CsO₃Cl (R3m, #160) / PBE+D3(BJ) / mean atomic volume: 20.2 Å³/atom; vs expt.: volume 19.67 Å³/atom (298 K, diffraction)
HfZr2CN2 (P3m1) / DFT-PBEsol / lattice parameter a: 3.238 Å / lattice parameter c: 7.912 Å / ρ_calc: 9.266 g/cm^3 / mean nearest-neighbour distance: 2.274 Å